Computed values

[DFT-PBEsol] wurtzite aluminum nitride (#186), (10-10) in-plane biaxial strain of -1.6%: theoretical band gap = 4.21 eV [experiment: unstrained AlN (hexagonal, P63mc): band gap = 6.0 eV]
[DFT-PBEsol] zinc-blende aluminum arsenide, +2.25% biaxial strain parallel to (001), zero out-of-plane strain: theoretical smallest direct gap = 1.483 eV [experiment: unstrained AlAs (zinc blende, F-43m): smallest direct gap = 2.9 eV (photoresponse of surface barrier contact)]